* Lu2MnSe4 (Fd-3m): r²SCAN+rVV10 CBM spin splitting 0.00 eV
* Sm$_3$MgC (#221): the Hubbard-I limit (on PBEsol, with multiplets scaled to measurement) energy of the unoccupied 4f level above the Fermi level 1.20 eV, mean lanthanide oxidation state in the Hubbard-I limit 3
* α-Ga$_4$GeO$_8$ (#12): r²SCAN net magnetization 0.0 μB per atom
* Rb$_2$Cu$_2$Hf$_5$Te$_{10}$ (#12), NSP calculation: r²SCAN ΔH$_f$ -0.9 eV atom⁻¹
* Be$_2$NiSiS$_4$ (#31): GGA-PBE net magnetization 0.0 μB per atom
* CoAs$_2$O$_6$ (#162): r²SCAN theoretical density 5.70 g cm⁻³, E$_{compound}$ − E$_{competing}$ phases -38 meV per atom, atomisation energy per atom 4.37 eV atom⁻¹
* LiLuO$_2$ (#61): HSE volume per atom 12 Å³/atom
* InOBr (Pmmn): optB86b-vdW exfoliation energy 16.2 meV Å⁻², electron affinity (EA) of the free-standing layer 4.94 eV
* Cs$_2$AsF$_5$ (#107): DD-r²SCANH with spin-orbit coupling calculated E$_{gap}$ 8.8 eV
* BaAu$_2$SnSe$_4$ (#23): GGA-PBE ΔH$_f$ -0.7 eV atom⁻¹
* Sr$_2$NiO$_3$ (#63): r²SCAN ΔH$_f$ -2.1 eV atom⁻¹
* LaVF7 (Pmmn): r²SCAN+rVV10 net magnetization 0.0 μB per atom
* TiRhPd$_2$ (#123): r²SCAN net magnetization 0.0 μB per atom
* KVTe$_2$ (#11): GGA-PBE ΔH$_f$ -0.6 eV atom⁻¹
* LiMnCl$_3$ (#2): r²SCAN theoretical density 2.72 g cm⁻³, E$_{compound}$ − E$_{competing}$ phases 23 meV per atom, atomisation energy per atom 3.52 eV atom⁻¹
* MgTi$_2$H$_6$ (#164): GGA-PBE ΔH$_f$ -0.4 eV atom⁻¹
* MgMo6S8 (R-3): r²SCAN ΔH$_f$ -0.9 eV atom⁻¹
* BiBAsO$_3$(BO$_3$) (#146): HSE calculated minimum direct band gap 5.05 eV, calculated band gap with SOC 4.77 eV, theoretical density 4.82 g cm⁻³, E$_{compound}$ − E$_{competing}$ phases 122 meV per atom
* Na$_2$PdS$_2$ (#71), NSP calculation: r²SCAN volume per atom 20 Å³/atom
* Sm$_2$MgCu$_2$ (#127): r²SCAN volume per atom 22 Å³/atom
* chalcopyrite CuGaS$_2$: derived from the RPA on formation and cohesion (on PBEsol's orbitals) RPA-calculated energy of formation per atom of sulfur -1.43 eV
* W$_2$RuB$_2$ (#65): r²SCAN ΔH$_f$ -0.2 eV atom⁻¹
* Sr$_2$NiPoO$_6$ (#87): r²SCAN+U volume per atom 13 Å³/atom
* Ta$_4$ReRu$_3$ (#166): GGA-PBE volume per atom 16 Å³/atom